Computed values

Task: estimate the r2SCAN result for S_O (site 3 of 5) in Lu2 O7 Si1 Ti1 (Cm, monoclinic) (1 in 21).
Answer: computed maximum gap around the Fermi energy 3.488 eV and computed E_LUMO − E_HOMO 3.488 eV

Task: estimate the GW (G0W0@r²SCAN) result for S_O (5-fold site) in strontium chromium niobium oxide Sr2CrNbO6 (C2/m, monoclinic) (1 in 18) (remark: not the ground state).
Answer: computed maximum gap around the Fermi energy 2.519 eV and computed E_LUMO − E_HOMO 2.519 eV
Experiment gives undoped Sr2CrNbO6 (Fm-3m) a band gap of 2.36 eV (diffuse reflectance).

Task: estimate the PBEsol0 result for neutral Se_i in cadmium mercury zinc selenide CdHgZn6Se8 (P-42m, tetragonal) (32-atom cell).
Answer: computed maximum gap around the Fermi energy 1.935 eV and computed E_LUMO − E_HOMO 1.935 eV

Task: estimate the HSE06 result for O_S (site 3 of 3) in Ca1 P1 S3 (P21/c, monoclinic) (1 in 24).
Answer: computed maximum gap around the Fermi energy 4.297 eV and computed E_LUMO − E_HOMO 4.297 eV

Task: estimate the HSE06+D3(BJ) result for the gallium tin iodide Ga2SnI6 (R3, rhombohedral).
Answer: computed maximum gap around the Fermi energy 2.591 eV and computed E_LUMO − E_HOMO 2.591 eV

Q: What does CAM-B3LYP give for a neutral Pb interstitial in PbHgZn2Te4 (Pmm2) (32-atom cell)?
A: The computed maximum gap around the Fermi energy is 3.530 eV and the computed E_LUMO − E_HOMO is 3.530 eV.

Q: What does HISS give for neutral Sr_Ba in barium strontium zinc arsenide BaSrZnAs2 (Cmc21, orthorhombic) (30-atom cell)?
A: The computed maximum gap around the Fermi energy is 1.372 eV and the computed E_LUMO − E_HOMO is 1.372 eV.

Task: estimate the DSH result for a neutral O vacancy (site 1 of 4) in MgO8Cl2 (P21/c) (44-atom cell).
Answer: computed maximum gap around the Fermi energy 10.03 eV and computed E_LUMO − E_HOMO 10.03 eV

Q: What does HSE06+D3(BJ) give for Al_In in indium gallium sulfide InGa5S6 (P3m1, trigonal) (1 in 4)?
A: The computed maximum gap around the Fermi energy is 2.143 eV and the computed E_LUMO − E_HOMO is 2.143 eV.

Task: estimate the r²SCAN+rVV10 result for a neutral Al-on-Fe antisite in TaRuFeAl (F-43m) (32-atom cell) (remark: doubtful: the moment doesn't fit the electron count, so bands are partly filled on this k-mesh).
Answer: computed maximum gap around the Fermi energy 0.463 eV and computed E_LUMO − E_HOMO 0.000 eV

Task: estimate the PBEsol result for CsScCdBr6 (P312).
Answer: computed maximum gap around the Fermi energy 2.914 eV and computed E_LUMO − E_HOMO 2.914 eV

Q: What does DD-r²SCANH give for Br substituting for O (3-fold site) in beta-B2O3 (Cmc21) (1 in 18)?
A: The computed maximum gap around the Fermi energy is 5.007 eV, the computed E_LUMO − E_HOMO is 4.265 eV, the total spin magnetic moment of the cell is 1 μB and the largest on-site spin moment is 0.153 μB.
When undoped B2O3 (α, hexagonal, P3121) is measured, the band gap is 9.0 eV.

Q: What does DD-RSH-CAM give for Ba substituting for K in perovskite KVF3 (Pm-3m) (1 in 8) (remark: not the ground state; doubtful: the moment doesn't fit the electron count, so bands are partly filled on this k-mesh)?
A: The computed maximum gap around the Fermi energy is 5.152 eV, the computed E_LUMO − E_HOMO is 0.000 eV, the total spin magnetic moment of the cell is 24.75 μB and the largest on-site spin moment is 2.500 μB.

Q: What does r2SCAN give for P_Bi in Na2Li2CaBi2 intermetallic (R-3m, rhombohedral) (1 in 8)?
A: The computed maximum gap around the Fermi energy is 0.921 eV and the computed E_LUMO − E_HOMO is 0.921 eV.

Task: estimate the HSE06 result for the magnesium tin nitride MgSnN2 (I-42d, tetragonal).
Answer: computed maximum gap around the Fermi energy 2.193 eV and computed E_LUMO − E_HOMO 2.193 eV
As measured, MgSnN2 (alloy, Fm-3m) has a band gap of 2.3 eV.

Q: What does N12-SX give for Se_Te in cesium rubidium telluride Cs3RbTe2 (P-4m2, tetragonal) (1 in 8)?
A: The computed maximum gap around the Fermi energy is 2.536 eV and the computed E_LUMO − E_HOMO is 2.536 eV.

Q: What does r2SCAN give for Mn_Si in thortveitite (Sc2Si2O7) (C2/m, monoclinic) (1 in 6)?
A: The computed maximum gap around the Fermi energy is 1.331 eV and the computed E_LUMO − E_HOMO is 1.331 eV.

Task: estimate the PBEsol result for neutral Va_Co in a sheet of Co1 Mo1 O6 Te1 (36-atom cell) (remark: not the ground state; doubtful).
Answer: computed maximum gap around the Fermi energy 0.337 eV

Task: estimate the DD-RSH-CAM result for neutral P_Ga (site 1 of 2) in indium gallium phosphide InGa2P3 (R3, rhombohedral) (24-atom cell) (remark: doubtful).
Answer: computed maximum gap around the Fermi energy 0.655 eV and computed E_LUMO − E_HOMO 0.655 eV

Task: estimate the PBEsol result for Hf_Ga in chalcopyrite CuGaSe2 (25% Hf).
Answer: computed maximum gap around the Fermi energy 0.401 eV and computed E_LUMO − E_HOMO 0.000 eV
Experimentally, undoped CuGaSe2 (chalcopyrite, I-42d) has a band gap of 1.73 eV (low temperature).

Q: What does HISS give for Rb_Ba (site 2 of 2) in barium manganese oxide Ba2MnO3 (C2/c, monoclinic) (1 in 8) (remark: not the ground state; doubtful)?
A: The computed maximum gap around the Fermi energy is 2.569 eV.

Q: What does HSEsol+SOC give for neutral W_Mo in tungsten molybdenum selenide WMoSe4 (R3m, rhombohedral) (24-atom cell)?
A: The computed maximum gap around the Fermi energy is 1.312 eV and the computed E_LUMO − E_HOMO is 1.312 eV.
Measurements on Mo0.5W0.5Se2 (monolayer, P63/mmc) find an optical gap of 1.63 eV (monolayer, 12 K, photoluminescence).

Q: What does HSE06 give for Ga_Sn (next to 3 S and 3 Se) in Pb3 S4 Se2 Sn3 (P-1, triclinic) (1 in 9) (remark: doubtful: the cells may differ in a second way, such as a distortion that only some of them made, so their differences needn't come from the stated change)?
A: The computed maximum gap around the Fermi energy is 0.240 eV.

Q: What does HSE06 give for Cu_Zn in calcium zinc manganese oxide Ca3ZnMnO6 (R-3c, rhombohedral) (1 in 4) (remark: not the ground state)?
A: The computed maximum gap around the Fermi energy is 3.675 eV, the computed E_LUMO − E_HOMO is 3.675 eV, the total spin magnetic moment of the cell is 13 μB and the largest on-site spin moment is 2.922 μB.

Q: What does PBEsol give for neutral Cu_Sb in cesium rubidium copper antimonide Cs4RbCuSb2 (R-3m, rhombohedral) (32-atom cell) (remark: doubtful: the moment doesn't fit the electron count, so bands are partly filled on this k-mesh)?
A: The computed maximum gap around the Fermi energy is 0.368 eV and the computed E_LUMO − E_HOMO is 0.000 eV.

Q: What does HSE06+D3(BJ) give for S2 Se4 Zr3 (P3m1, trigonal)?
A: The computed maximum gap around the Fermi energy is 1.011 eV and the computed E_LUMO − E_HOMO is 1.011 eV.

Task: estimate the HSE06 result for BaH2At (Cm).
Answer: computed maximum gap around the Fermi energy 3.682 eV and computed E_LUMO − E_HOMO 3.682 eV

Q: What does mTASK give for Se_S (site 2 of 2) in Ag2 Al2 S3 Te1 (C2, monoclinic) (5.56% Se)?
A: The computed maximum gap around the Fermi energy is 3.182 eV and the computed E_LUMO − E_HOMO is 3.182 eV.

Task: estimate the r²SCAN+D3(BJ) result for Mo_Ag in silver aluminum telluride AgAlTe2 (I-42d, tetragonal) (1 in 8).
Answer: computed maximum gap around the Fermi energy 0.826 eV and computed E_LUMO − E_HOMO 0.826 eV
In the lab, undoped AgAlTe2 (I-42d) shows a band gap of 2.35 eV.

Q: What does DD-PBE0 give for neutral Cl_i in rubidium potassium thallium chloride RbKTl2Cl4 (P2/m, monoclinic) (32-atom cell)?
A: The computed maximum gap around the Fermi energy is 2.976 eV, the computed E_LUMO − E_HOMO is 2.849 eV, the total spin magnetic moment of the cell is 1 μB and the largest on-site spin moment is 0.527 μB.

Task: estimate the PBEsol result for Cd substituting for Al in Al2MnWO8 (Cmmm) (1 in 4).
Answer: computed maximum gap around the Fermi energy 0.237 eV and computed E_LUMO − E_HOMO 0.000 eV

Q: What does HSE12s give for the sodium thallium bismuth iodide NaTl2BiI6 (R3, rhombohedral)?
A: The computed maximum gap around the Fermi energy is 2.995 eV and the computed E_LUMO − E_HOMO is 2.995 eV.